Computed values

tetragonal Sc$_{2}$O$_{2}$(SO$_{4}$) (I$\bar{4}$2m, #121) by DFT-r2SCAN → heat of formation -2.75 eV atom⁻¹
orthorhombic Li$_{2}$FeN$_{2}$ (Ibam, #72), without spin polarization by DFT-r2SCAN → heat of formation -0.34 eV atom⁻¹
rhombohedral CsTlO$_{2}$ (R$\bar{3}$m, #166) by DFT-r2SCAN → heat of formation -1.03 eV atom⁻¹
hexagonal SrEuAs$_{2}$ (P6$_{3}$/mmc, #194) by DFT-r2SCAN → heat of formation -1.31 eV atom⁻¹
orthorhombic BaAu$_{2}$P$_{4}$ (Fddd, #70) by DFT-PBE → heat of formation -0.52 eV atom⁻¹
Cs2AgAu (Amm2) by DFT-PBE → heat of formation -0.16 eV atom⁻¹
orthorhombic CuFeSiO$_{4}$ (Fdd2, #43) by r2SCAN+rVV10 → heat of formation -1.89 eV atom⁻¹
tetragonal CsCr$_{2}$S$_{2}$F (P4/mmm, #123) by r2SCAN+rVV10 → heat of formation -1.38 eV atom⁻¹
monoclinic (H$_{2}$O$_{2}$)(Br$_{2}$) (P2$_{1}$/c, #14) by r2SCAN+rVV10 → heat of formation -0.32 eV atom⁻¹
rhombohedral TlIO$_{3}$ (thallium(I) iodate) (R3m, #160) by DFT-PBE → heat of formation -0.52 eV atom⁻¹ [observed: formation enthalpy = -267.4 kJ/mol, or -0.5542 eV/atom (298.15 K, evaluated thermochemical data)]
monoclinic RbAuS$_{3}$ (C2/c, #15) by r2SCAN+rVV10 → heat of formation -0.52 eV atom⁻¹
tetragonal CaIr$_{4}$Ga$_{4}$ (P4/mmm, #123) by DFT-r2SCAN → heat of formation -0.59 eV atom⁻¹
monoclinic Li$_{2}$Mo$_{4}$O$_{13}$ (lithium tetramolybdate) (C2, #5) by DFT-PBE → heat of formation -2.00 eV atom⁻¹
RbVS2 (C2/c) by r2SCAN+rVV10 → heat of formation -1.31 eV atom⁻¹
tetragonal Gd$_{4}$ThCN$_{4}$ (I4/mmm, #139) by DFT-r2SCAN → heat of formation -1.48 eV atom⁻¹
hexagonal Nb$_{4}$CP$_{3}$ (P6$_{3}$/mmc, #194) by DFT-r2SCAN → heat of formation -1.02 eV atom⁻¹
orthorhombic GdWB$_{2}$ (Pnma, #62) by DFT-r2SCAN → heat of formation -0.36 eV atom⁻¹
hexagonal Ni$_{3}$PtSi$_{2}$ (P$\bar{6}$2m, #189), without spin polarization by DFT-r2SCAN → heat of formation -0.57 eV atom⁻¹
monoclinic CuNiCo$_{3}$O$_{8}$ (Cm, #8) by r2SCAN+U → heat of formation -0.93 eV atom⁻¹
tetragonal Fe$_{4}$Ni$_{5}$Ge$_{3}$ (I$\bar{4}$m2, #119) by DFT-r2SCAN → heat of formation -0.14 eV atom⁻¹
cubic PbO (lead(II) oxide) (P$\bar{4}$3m, #215) by r2SCAN+rVV10 → heat of formation -1.14 eV atom⁻¹ [observed: PbO (litharge, P4/nmm): formation enthalpy = -219 kJ/mol (298 K)]
orthorhombic GaSCl (Pmn2$_{1}$, #31) by DFT-PBE → heat of formation -0.92 eV atom⁻¹
GaSeBr (Pnnm) by r2SCAN+rVV10 → heat of formation -0.82 eV atom⁻¹
hexagonal CsLuSe$_{2}$ (P6$_{3}$/mmc, #194) by r2SCAN+rVV10 → heat of formation -1.97 eV atom⁻¹